Simulation summary

When alpha-NaFeO2-type SrHfN2 (R-3m) is calculated with r2SCAN+rVV10 (remark: without LO-TO splitting), the ω_max(Γ) is 620 cm⁻¹.
When glaserite-type K3TmV2O8 is calculated with r2SCAN meta-GGA (remark: without LO-TO splitting), the ω_max(Γ) is 966 cm⁻¹.
We ran r2SCAN+rVV10 on CsNaTiSe3 (Cmcm) (remark: without LO-TO splitting) and found that its ω_max(Γ) is 378 cm⁻¹.
We ran r2SCAN+rVV10 on SiB2O5 (R32) (remark: without LO-TO splitting) and found that its ω_max(Γ) is 1558 cm⁻¹.
When AuScSe2 (#166) is calculated with r2SCAN+rVV10 (remark: without LO-TO splitting), the ω_max(Γ) is 298 cm⁻¹.
We ran r2SCAN+rVV10 on Cs2CdPb4 (Imm2) (remark: without LO-TO splitting) and found that its ω_max(Γ) is 145 cm⁻¹.
When LiBeF3 (#69) is calculated with r2SCAN+rVV10 (remark: without LO-TO splitting), the ω_max(Γ) is 991 cm⁻¹.
When KIn(CO3)2 (#148) is calculated with HSE06 hybrid DFT (remark: without LO-TO splitting), the ω_max(Γ) is 1455 cm⁻¹.
When UB2O6 (#5) is calculated with r2SCAN+rVV10 (remark: without LO-TO splitting), the ω_max(Γ) is 1466 cm⁻¹.
When AgBr (#194) is calculated with r2SCAN meta-GGA (remark: without LO-TO splitting), the ω_max(Γ) is 149 cm⁻¹. Measurements on AgBr (Fm-3m) find a highest zone-centre phonon of 85 cm⁻¹ (25 K, far-infrared reflection).
We ran r2SCAN meta-GGA on BaNbO2N (#99) (remark: without LO-TO splitting) and found that its ω_max(Γ) is 807 cm⁻¹.
When Li2MgTiO4 (C2) is calculated with r2SCAN meta-GGA (remark: without LO-TO splitting), the ω_max(Γ) is 588 cm⁻¹.
We ran HSE06 hybrid DFT on LiHg2TaF8 (#2) (remark: without LO-TO splitting) and found that its ω_max(Γ) is 693 cm⁻¹.
When TaPtIn (#216) is calculated with r2SCAN meta-GGA (remark: without LO-TO splitting), the ω_max(Γ) is 187 cm⁻¹.
When AgGaGeSe4 (#82) is calculated with r2SCAN+rVV10 (remark: without LO-TO splitting), the ω_max(Γ) is 279 cm⁻¹.
We ran r2SCAN+D4 on Ti2O3(C2O4) (#12) (remark: without LO-TO splitting) and found that its ω_max(Γ) is 1692 cm⁻¹.
We ran r2SCAN meta-GGA on K2Ti2O5 (#12) (remark: without LO-TO splitting) and found that its ω_max(Γ) is 907 cm⁻¹.
We ran r2SCAN meta-GGA on Ca7GeN6 (Pbcn) (remark: without LO-TO splitting) and found that its ω_max(Γ) is 715 cm⁻¹.
When YBiV2O8 (#82) is calculated with r2SCAN meta-GGA (remark: without LO-TO splitting), the ω_max(Γ) is 836 cm⁻¹.
When TiO2 (Pmmn) is calculated with r2SCAN+D4 (remark: without LO-TO splitting), the ω_max(Γ) is 717 cm⁻¹. Measurements on TiO2 (rutile, P42/mnm) find a highest zone-centre phonon of 826 cm⁻¹ (Raman-active B2g mode).
We ran r2SCAN+rVV10 on Rb2BeSe2 (#72) (remark: without LO-TO splitting) and found that its ω_max(Γ) is 477 cm⁻¹.
We ran HSE06 hybrid DFT on LaBiAl2O6 (#146) (remark: without LO-TO splitting) and found that its ω_max(Γ) is 761 cm⁻¹.
We ran r2SCAN+rVV10 on ZnBr3Cl (#11) (remark: without LO-TO splitting) and found that its ω_max(Γ) is 250 cm⁻¹.
We ran r2SCAN meta-GGA on defect chalcopyrite HgGa2Se4 (I-4) (remark: without LO-TO splitting) and found that its ω_max(Γ) is 255 cm⁻¹.